Crystal & Space group & lab value & Theory & Remark & Result \\
\hline
HfCu3Te4 & P-43m, cubic & - & r2SCAN+rVV10 & metallic, and in good metals electrons carry most of the heat & bulk-to-shear modulus ratio 2.05; longitudinal acoustic velocity 2.95 km/s; transverse speed of sound 1.60 km/s; Debye-averaged speed of sound 1.79 km/s; Debye characteristic temperature 180 K; κ_L,min 0.39 W/m-K \\
GaLaSb2 & P6/mmm, hexagonal & - & r2SCAN+rVV10 & - & n(La 5d) per atom summed over filled states 2.1; occupied La 5d band center relative to the Fermi level -2.49 eV; n(La 4f) per atom summed over filled states 0.2; occupied La 4f band center relative to the Fermi level -1.37 eV; n(Ga 4s) per atom summed over filled states 1.1; occupied Ga 4s band center relative to the Fermi level -6.47 eV \\
ScRbGeS4 & P21/m, monoclinic & - & HSE06 & - & calculated E_g (direct) 2.72 eV; calculated band gap in the presence of spin-orbit coupling 2.70 eV \\
Ga2Cu9Y & I41/amd, tetragonal & - & r2SCAN & - & plasma energy ħω_p 4.33 eV; RMS Fermi velocity 4.57 ×10⁵ m/s; λ × ρ_0 13.2 ×10⁻¹⁶ Ω m²; ħω_p,min 4.29 eV; maximum Drude plasma frequency 4.35 eV; resistivity × MFP along the best axis 12.9 ×10⁻¹⁶ Ω m² \\
EuMnFeCmO6 & F-43m, cubic & - & r2SCAN+U & - & net magnetisation 8 μB per formula unit; spontaneous magnetization 0.83 T; DOS spin polarization at E_F -84 % \\
PaPbF7 & P21/m, monoclinic & - & r2SCAN shifted to the HSE06 gap & - & energy at which direct absorption first reaches 1 per micrometre 5.55 eV; calculated absorption onset relative to the band gap 0.28 eV; energy at which direct absorption first reaches 10 per micrometre 5.79 eV; direct-transition absorption coefficient α(589 nm) 0.00 per μm; η_max of an ideal 0.5 μm thick solar cell (direct transitions only) 0.0 % \\
HgIn2Se4 (mercury indium selenide) & I-4, tetragonal & band gap 1.58 eV (experimental column of Table 2) & HSE06 & - & calculated band gap 1.4 eV \\
GaRhNiTi & I-4m2, tetragonal & - & r2SCAN & - & principal EFG component V_zz at the Ti site -0.24 ×10²¹ V/m²; Ti quadrupolar asymmetry parameter η_Q 0.00; modulus of the titanium nuclear quadrupole coupling e²Qq/h 1.42 MHz; highest NQR transition frequency for Ti 0.305 MHz; principal EFG component V_zz at the Ni site -3.52 ×10²¹ V/m²; Ni quadrupolar asymmetry parameter η_Q 0.00 \\
Pd2Cr2C & R-3m, rhombohedral & - & r2SCAN & - & formation energy 0.0 eV per atom \\
SnAlSr2Se5 & Cmc21, orthorhombic & - & r2SCAN+rVV10 & - & plasma energy ħω_p 1.77 eV; RMS Fermi velocity 3.40 ×10⁵ m/s; λ × ρ_0 56.5 ×10⁻¹⁶ Ω m²; ħω_p,min 1.40 eV; maximum Drude plasma frequency 2.15 eV; resistivity × MFP along the best axis 38.1 ×10⁻¹⁶ Ω m² \\
Al4PtRh2Co & R-3m, rhombohedral & - & r2SCAN & - & local magnetic moment on Co 1.33 μB; local magnetic moment on Rh 0.22 μB; local magnetic moment on Pt 0.07 μB \\
Os2RbO6 & Fd-3m, cubic & - & r2SCAN & - & osmium 5d density of states at the Fermi energy per eV per osmium atom 0.58; oxygen 2p density of states at the Fermi energy per eV per oxygen atom 0.18 \\
CeRb2Se3 & C2/m, monoclinic & - & r2SCAN + SOC & - & spin splitting of the valence band 0.00 meV; valence-band spin-splitting constant 0.00 eV Å; conduction-band spin splitting Δ_c 0.00 meV; conduction band spin splitting parameter α_c 0.00 eV Å \\
Cu2ZnO4 & I41/a & - & r2SCAN & - & principal EFG component V_zz at the Cu site -8.86 ×10²¹ V/m²; Cu quadrupolar asymmetry parameter η_Q 0.33; modulus of the copper nuclear quadrupole coupling e²Qq/h 47.1 MHz; highest NQR transition frequency for Cu 24.0 MHz; principal EFG component V_zz at the Zn site 5.25 ×10²¹ V/m²; Zn quadrupolar asymmetry parameter η_Q 0.00 \\
In6Y5Ca & Immm, orthorhombic & - & r2SCAN & - & average Ca Bader charge 1.29 e; average Y Bader charge 1.42 e; average In Bader charge -1.40 e \\
K3IBr2 & P-3m1, trigonal & - & r2SCAN + SOC & - & spin splitting of the valence band 0.00 meV; valence-band spin-splitting constant 0.00 eV Å; conduction-band spin splitting Δ_c 0.00 meV; conduction band spin splitting parameter α_c 0.00 eV Å \\
ScZrIn3 & P21/c & - & r2SCAN & - & formation energy -0.4 eV per atom \\
RhBiSb & P21/c & - & r2SCAN & - & density of states at the Fermi level with spin-orbit coupling 0.32 per eV per atom \\
CdSrRbBr5 & C2/c, monoclinic & - & r2SCAN+rVV10 & - & n(Rb 4p) per atom summed over filled states 6.0; VBM-referenced center of mass of the occupied Rb 4p partial DOS -8.96 eV; n(Cd 4d) per atom summed over filled states 10; VBM-referenced center of mass of the occupied Cd 4d partial DOS -6.92 eV; n(Br 4p) per atom summed over filled states 5.7; VBM-referenced center of mass of the occupied Br 4p partial DOS -0.97 eV \\
SnNi2Nb2 & P42/mnm, tetragonal & - & r2SCAN & - & average Bader volume per Nb atom 14.6 Å3; average Bader volume per Ni atom 13.7 Å3; average Bader volume per Sn atom 20.0 Å3 \\
VMgBO4 & Cmcm, orthorhombic & - & r2SCAN+U & - & elastic stiffness C11 344 GPa; elastic stiffness C12 76.4 GPa; elastic stiffness C13 130 GPa; elastic stiffness C22 409 GPa; elastic stiffness C23 188 GPa; elastic stiffness C33 382 GPa \\
Rh4Pt3SrO12 & Im-3, cubic & - & r2SCAN & - & unscreened free-carrier plasma energy ħω_p 1.12 eV; solar absorptivity of the opaque material 65 %; light transmittance τ_v of a 10 nm layer 42 %; interband ε_2 averaged over 800–2500 nm 14 \\
Ag4RhSc5 & P4/mmm, tetragonal & - & r2SCAN & - & imaginary dielectric function ε_2 (interband only) at 0.5 eV 47; imaginary dielectric function ε_2 (interband only) at 0.75 eV 18; imaginary dielectric function ε_2 (interband only) at 1 eV 11; imaginary dielectric function ε_2 (interband only) at 1.25 eV 7.3; imaginary dielectric function ε_2 (interband only) at 1.5 eV 6.8; imaginary dielectric function ε_2 (interband only) at 2 eV 6.3 \\
KNdS2O8 & P-1, triclinic & - & r2SCAN & - & elastic stiffness C11 81.3 GPa; elastic stiffness C12 29.7 GPa; elastic stiffness C13 30.7 GPa; elastic stiffness C22 105 GPa; elastic stiffness C23 28.6 GPa; elastic stiffness C33 42.1 GPa \\
ZnAgKS2 & Cmme, orthorhombic & - & HSE06 & - & calculated band gap 2.7 eV \\
Ba3La2C5O15F2 & C2/m, monoclinic & - & r2SCAN & - & elastic stiffness C11 151 GPa; elastic stiffness C12 41.6 GPa; elastic stiffness C13 45.6 GPa; elastic stiffness C22 146 GPa; elastic stiffness C23 50.4 GPa; elastic stiffness C33 97.1 GPa \\
Co2ScB6 & Immm, orthorhombic & - & r2SCAN & - & scandium 3d density of states at the Fermi energy per eV per scandium atom 0.34; cobalt 3d density of states at the Fermi energy per eV per cobalt atom 0.76; boron 2p density of states at the Fermi energy per eV per boron atom 0.13 \\
AlZnCu & P21/m, monoclinic & - & r2SCAN & - & mean atomic volume 13 Å³/atom \\
ZrNiH3 & Cmcm & - & r2SCAN & - & average Bader volume per Zr atom 12.4 Å3; average Bader volume per Ni atom 12.2 Å3; average Bader volume per H atom 4.9 Å3 \\
V2O2F3 & Cc, monoclinic & - & r2SCAN+U & - & formation energy -2.8 eV per atom \\
CaRbGeBr5 & C2/c, monoclinic & - & HSE06 & - & calculated E_g (direct) 4.10 eV; calculated band gap in the presence of spin-orbit coupling 4.01 eV \\
Ca2CdN2 & I4/mmm & - & r2SCAN & - & average Ca Bader charge 1.46 e; average Cd Bader charge 0.46 e; average N Bader charge -1.69 e \\